{"formula": "IrOsSbTeSeS", "sg": "Pca21", "xc": "r2SCAN+rVV10", "calculated E_gap [eV]": 0.6}
{"formula": "NaBiS2", "sg": "Fdd2", "xc": "HSE06 with spin-orbit coupling", "difference between the direct and fundamental band gaps (HSE06+SOC) [eV]": 0.06, "SOC-induced band gap narrowing (HSE06) [eV]": 0.70}
{"formula": "Na2Ni3Ge5", "sg": "Ibam", "xc": "r2SCAN+rVV10", "cell volume per atom [Å3/atom]": 16}
{"formula": "YThC2As", "sg": "Cmcm", "xc": "r²SCAN", "E_form [eV atom⁻¹]": -0.8}
{"formula": "Mg2CuZn3", "sg": "P63/mmc", "case": "(11-22) face", "xc": "r²SCAN", "surface energy [J m⁻²]": 1.3}
{"formula": "Ba8Sr7Hg(O2)16", "sg": "P1", "xc": "r²SCAN", "E_form [eV atom⁻¹]": -1.9}
{"formula": "RaB2O4", "sg": "R-3c", "xc": "r2SCAN+rVV10", "calculated density [g/cm3]": 4.98, "energy relative to competing phases [meV per atom]": 24, "cohesive energy [eV atom⁻¹]": 6.55}
{"formula": "Rh2HfGa", "sg": "I4/mmm", "case": "(213) surface", "xc": "r²SCAN", "surface energy [J m⁻²]": 2.1}
{"formula": "Mg11PtW12O48", "sg": "P2", "xc": "r2SCANh", "calculated E_gap [eV]": 1.7}
{"formula": "Mo6Ni16Ge7", "sg": "Fm-3m", "xc": "r²SCAN", "magnetic moment [μ_B/atom]": 0.0}
{"formula": "Ta3RhGe2C", "sg": "Fd-3m", "xc": "r²SCAN", "cell volume per atom [Å3/atom]": 14}
{"formula": "Bi12SnO20", "sg": "I23", "xc": "DD-RSH-CAM with spin-orbit coupling", "calculated DD-RSH-CAM direct–fundamental gap difference E_g,dir − E_g [eV]": 0.26}
{"formula": "Nd2Ti3O9", "sg": "Cm", "xc": "r²SCAN", "remark": "4f moments left out", "magnetic moment [μ_B/atom]": 0.0}
{"formula": "CsScTeSe", "sg": "P63mc", "xc": "r2SCAN+rVV10", "calculated density [g/cm3]": 4.99, "energy relative to competing phases [meV per atom]": 16, "cohesive energy [eV atom⁻¹]": 4.20}
{"formula": "WNiPt", "sg": "Pnma", "case": "neutral nickel vacancy (V_Ni), Ni-rich growth conditions", "xc": "r²SCAN", "formation enthalpy [eV]": 1.9}
{"formula": "NaBa3Hf3O8F3", "sg": "P4/nmm", "case": "spin-paired calculation", "xc": "r2SCAN+rVV10", "cell volume per atom [Å3/atom]": 15}
{"formula": "Y2In4O9", "sg": "P63cm", "xc": "HSE", "calculated E_g (direct) [eV]": 3.05}
{"formula": "Ga2SeS2", "sg": "Cmc21", "xc": "r2SCAN+rVV10", "cell volume per atom [Å3/atom]": 21}
{"formula": "Tb6YTe8", "sg": "Fm-3m", "case": "(100) surface", "xc": "r2SCAN+rVV10", "surface energy [J m⁻²]": 0.6}
{"formula": "Hf3SnO7", "sg": "Pca21", "case": "scandium-on-hafnium substitution (Sc_Hf)", "xc": "a hydrogen-like model (on r2SCAN+rVV10's band mass)", "remark": "a hydrogen-like estimate", "dopant acceptor ionization energy E_A − E_V [eV]": 0.06, "depth ΔE of the deepest defect level from the closer of E_c and E_v [eV]": 0.06}
{"formula": "Al8O7Cl8", "sg": "Pmm2", "xc": "r2SCAN+rVV10", "magnetic moment [μ_B/atom]": 0.0}
{"formula": "Al4CO4", "sg": "Cc", "xc": "r²SCAN", "E_form [eV atom⁻¹]": -2.5, "lab value": "Al4CO4 (Cmc21): formation enthalpy = -2303 kJ/mol (powder, 298.15 K, vapour pressure measurements)"}
{"formula": "Pr2Si2C9", "sg": "P6/mmm", "case": "(0001) surface", "xc": "r2SCAN+rVV10", "surface energy [J m⁻²]": 0.2}
{"formula": "SrAcAlTiO6", "sg": "P4/nmm", "case": "interstitial gold (Au_i)", "xc": "the study of a defect (r2SCAN, against HSE06's band edges)", "energy of formation of the defect with the Fermi energy at the gap centre, in the growth limit that favours it [eV]": 7.19, "interstitial incorporation energy of gold from its elemental phase, with the Fermi level at the centre of the band gap [eV]": 7.19}
{"formula": "Mg8Hg3MoTe12", "sg": "P1", "xc": "r2SCAN+rVV10", "cell volume per atom [Å3/atom]": 34}
{"formula": "omeiite (OsAs2)", "xc": "r2SCAN+rVV10", "elastic shear modulus [GPa]": 136, "Young's modulus [GPa]": 329}
{"formula": "NdAl3C3", "sg": "P63/mmc", "xc": "r²SCAN", "cell volume per atom [Å3/atom]": 13}
{"formula": "Ce3Pd4H12", "sg": "Im-3m", "xc": "r²SCAN", "cell volume per atom [Å3/atom]": 11}
{"formula": "NdYAl2O6", "sg": "P21/m", "xc": "r²SCAN", "calculated density [g/cm3]": 6.10, "energy relative to competing phases [meV per atom]": 14}
{"formula": "Nb29Se6S4", "sg": "C2/m", "xc": "r²SCAN", "E_form [eV atom⁻¹]": -0.5}
{"formula": "ScWC2", "sg": "Pnma", "case": "(102) face", "xc": "r²SCAN", "surface energy [J m⁻²]": 2.0}
{"formula": "Co13Ni16", "sg": "I-43m", "xc": "r²SCAN", "cell volume per atom [Å3/atom]": 11}